crystal	symmetry	case	functional	remark	mean atomic volume [Å3/atom]	expt.
triclinic K4SnO4	P-1	-	MACE-MPA-0 (machine-learned potential)	-	21.2	volume = 19.83 Å³/atom (diffraction)
NbTa3Si4	Pmm2	-	PET-OMAD-S (machine-learned potential)	-	15.6	-
PtNi3Si4	Pm	-	PET-OMat-S (machine-learned potential)	-	13.0	-
O3-NaCrO2	R-3m	-1% uniaxial strain parallel to [1-100]	LDA	not the ground state	9.6	-
MgSnO2	P4mm	at 6 GPa	LDA	-	14.1	-
hexagonal CsNiCl3	P63/mmc	-	PBEsol	-	25.4	volume = 25.93 Å³/atom (100 K, diffraction)
orthorhombic NbW3Se8	Pmm2	-3% biaxial strain parallel to (010)	PBE+D3(BJ)	-	19.1	-
zinc blende BeS	F-43m	-2% uniaxial strain parallel to [001]	PBEsol+D3(BJ)-ATM	-	13.7	-
hexagonal ZrN	P63/mmc	-	PBEsol	-	11.8	ZrN (Fm-3m): volume = 11.99 Å³/atom (diffraction)
trigonal PbSnMoO6	P312	-	SevenNet-0 (machine-learned potential)	-	15.1	-
cubic ZrNi4Zn	F-43m	-0.8% biaxial strain parallel to (110)	vdW-DF-cx	-	12.4	-
tetragonal ZnSn3O4	P4mm	under 3 GPa pressure	PBE	-	16.7	-
Mg3Zn5Te8	Pm	-	MACE-MPA-0 (machine-learned potential)	-	31.7	-
KSnI2Br	Amm2	at 6 GPa	r2SCAN	-	36.4	-
4H-SiC	P63mc	-1.5% biaxial strain in the (10-10) plane	PET-MAD-S 1.6+D3(BJ) (machine-learned potential)	-	10.0	unstrained SiC (R3m): volume = 10.36 Å³/atom (diffraction)
W3Re	Immm	+3% uniaxial strain along [001]	PBEsol	-	15.7	-
tetragonal LaCo8Si5	I4/mcm	-	PBE	-	12.5	-
tetragonal Sc4Co4Ge5Si2	I4/mmm	-	PBE	-	14.9	-
cubic ZnTe	F-43m	+0.8% biaxial strain parallel to (001)	PET-OMAD-S (machine-learned potential)	-	28.2	unstrained ZnTe (F-43m): volume = 28.22 Å³/atom (diffraction)
CdHgPBr	Pmm2	at 8 GPa	PBEsol	-	24.1	-
rhombohedral KTiPCl	R3m	-1.5% uniaxial strain parallel to [0001]	PBEsol	-	21.6	-
rhombohedral Pb2ZrTiO6	R3m	-	RPBE	-	14.3	-
monoclinic ordered Ga0.25Al0.75N	Cm	-1.5% biaxial strain parallel to (001)	PBEsol	-	10.5	-
Cd2PtZn	P4/mmm	-2.4% biaxial strain in the (001) plane	PBEsol	-	16.9	-
rhombohedral Li2TaNbO6	R-3	under 2.5 GPa pressure	PBE	-	10.7	-
monoclinic NaLi2Sc3N3Cl3	Cm	+1.2% biaxial strain parallel to (010)	PBEsol	-	14.9	-
tetragonal ordered Ga0.5Al0.5P	P-4m2	-	r2SCAN	-	20.4	-
tetragonal Cs2SnGeCl6	P4/mmm	-	LDA	-	29.5	-
trigonal Sn2CdTe3	P-3m1	-	PET-MAD-S 1.6 (machine-learned potential)	-	31.0	-
NbSn2	Fddd	-	MACE-MPA-0 (machine-learned potential)	-	22.8	volume = 22.19 Å³/atom (diffraction)
alpha-Ti	P63/mmc	-	SCAN	-	17.2	volume = 17.66 Å³/atom (diffraction)
monoclinic ordered MnS0.5Se0.5	C2/m	+0.8% uniaxial strain parallel to [001]	PBEsol	-	17.2	-